GGA-PBEsol predicts that ordered BaIn2.5Al1.5 (P-4m2) (under biaxial strain of +1.5% in the (001) plane) has a V/N of 27 Å³/atom.
LDA predicts that C10H6N4O4 (Fmmm) has a V/N of 9 Å³/atom. Experiment gives it a volume of 9.86 Å³/atom (293 K, diffraction).
SG4 predicts that Hg3Zn3Se4Te2 (Cm) has a V/N of 27 Å³/atom.
MACE-MPA-0 (machine-learned potential) gives NaBeP (P6_3/mmc) a V/N of 17 Å³/atom.
MEAM (force field) predicts that L12 TiNi3 (Pm-3m) has a V/N of 12 Å³/atom. When TiNi3 (P63/mmc) is measured, the volume is 11.67 Å³/atom (diffraction).
BEEF-vdW predicts that GaAlSe3 (Cmc21) (+1% uniaxial strain along [001]) (remark: doubtful: it relaxed to a cell whose proportions differ from the given one's by over 8%) has a V/N of 27 Å³/atom.
GGA-PBEsol predicts that Na2AlFeO4 (P2/m) has a V/N of 10 Å³/atom.
HSE gives Hf2W3Ni (C2) (external pressure of 8 GPa) a V/N of 16 Å³/atom.